Calculated properties

* Al3Cu2Ag [Fmm2, orthorhombic], under biaxial strain of +1.6% in the (001) plane, other dimensions fixed: DFT-r2SCAN (remark: doubtful) E(ε) − E(0) 5.239 meV atom⁻¹
* V2ZrSrO8 [C2/m, monoclinic]: PBE+U max. atomic spin moment ms 0.000 μ_B
* CSi7 [Pm, monoclinic], -1.5% strain applied along the [100] axis: DFT-r2SCAN mean atomic volume 17.1 Å³ per atom
* TiHf2GeO8 [Cm, monoclinic]: DFT-PBEsol formation energy -2.96 eV atom⁻¹
* ZnCdS2 [R3m, rhombohedral]: PET-OMat-S (machine-learned potential) shear modulus (VRH average) 23.89 GPa, E_Hill 63.11 GPa, C11 93.14 GPa, C12 40.31 GPa, C13 37.42 GPa, C33 112.2 GPa
* Nb4Ta [Fmmm, orthorhombic], at the lattice parameters of TaMo4: DFT-PBE theoretical energy gap 0.00 eV
* KLi3GeO4 [P-1], -1.5% biaxial strain in the (001) plane: DFT-PBEsol d_max from Ge to its first coordination shell 1.845 Å, strain perpendicular to the (001) plane 0.905 %
* InSbSe3 [R3m, rhombohedral], at the lattice parameters of BiSbSe3: DFT-HSE06 theoretical energy gap 0.68 eV; vs experiment: unstrained InSbSe3 (Pnma): band gap = 0.92 eV (optical measurement)
* MoAl [Cmmm, orthorhombic]: DFT-PBEsol lowest optical phonon frequency at Γ (imaginary shown as negative) 86.84 cm⁻¹
* RuO2 [Pa-3]: DFT-PBEsol mean atomic volume 9.3 Å³ per atom; vs experiment: RuO2 (P42/mnm): volume = 10.46 Å³/atom (diffraction)
* L1₁-ordered CuPt, -0.5% isotropic strain within the (0001) plane: DFT (LDA) mean magnitude of the group velocity on the Fermi surface 7.842 10⁵ m/s, E(ε) − E(0) 1.154 meV atom⁻¹, average in-plane stress (σxx + σyy)/2 (tensile > 0) -2.340 GPa
* MoSi [P213, cubic]: TPSS average DOS within approximately ±0.2 eV of the Fermi level 0.666 states/eV per atom
* SnAgNi2 [Fm-3m, cubic]: DFT (LDA) mean atomic volume 13.7 Å³ per atom
* TiLi2O3 [Immm, orthorhombic], shear strain of +2.25% between the [001] and [100] directions: DFT-PBEsol lowest optical phonon frequency at Γ (imaginary shown as negative) -176.3 cm⁻¹, ⟨ε∞⟩ 5.447, static refractive index n(0) averaged over directions 2.334
* ZnGeO2 [P4mm, tetragonal], at the lattice parameters of PtGeO2: DFT (LDA) (remark: doubtful) hole effective mass mh* harmonically averaged over directions 0.663 m_0
* cubic diamond (C), +1% isotropic strain within the (110) plane: GW (G0W0 from PBE) theoretical direct band gap 7.036 eV; vs experiment: unstrained C (diamond, Fd-3m): smallest direct gap = 7.12 eV (single crystal, 133 K, reflectance)